- Eu3BN2Br3 [R-3m]: r2SCAN meta-GGA density 5.05 g/cm³, decomposition energy ΔE_d (compound minus competing phases) 58 meV per atom, cohesive energy 4.70 eV per atom, D(E_F) 0.07 per eV per atom
- LiRaSeF [P4/nmm]: HSE06 hybrid DFT magnetic moment per atom 0.00 μ_B/atom
- GdRh5H3 [P-6m2]: r2SCAN meta-GGA magnetic moment per atom 0.00 μ_B/atom
- Rb2Tl8S5 [P1]: r2SCAN+rVV10 density 7.24 g/cm³, cohesive energy 2.97 eV per atom
- ThUSb₂S₂ [P4/nmm, tetragonal]: r2SCAN meta-GGA density 8.58 g/cm³, cohesive energy 5.17 eV per atom, D(E_F) 0.28 per eV per atom
- brownmillerite Ca₂CoAlO₅: r2SCAN+U magnitude of the spin polarization at the Fermi level 97 %
- mercuric oxide [R-3, rhombohedral]: r2SCAN+rVV10 bulk modulus B 28 GPa [experiment: HgO (Pnma): bulk modulus 44 GPa (powder, high-pressure X-ray diffraction)]
- mercuric bromide [Cmc2₁, orthorhombic]: r2SCAN+rVV10 bulk modulus B 12 GPa
- TlCuPSe₃ [P2₁/c, monoclinic]: r2SCAN meta-GGA clamped-ion permittivity ε_∞ computed with the r2SCAN functional 7.85
- Cu₂Co₃Se₄ [P-4m2, tetragonal]: r2SCAN meta-GGA magnetic moment per atom 0.00 μ_B/atom
- H₂OI₃Cl [P2₁, monoclinic]: PBE+D3 density 3.84 g/cm³
- Na₂IrO₄ [P2₁/c, monoclinic]: r2SCAN+rVV10 (remark: the magnetic order is undecided) magnetic moment per atom 0.00 μ_B/atom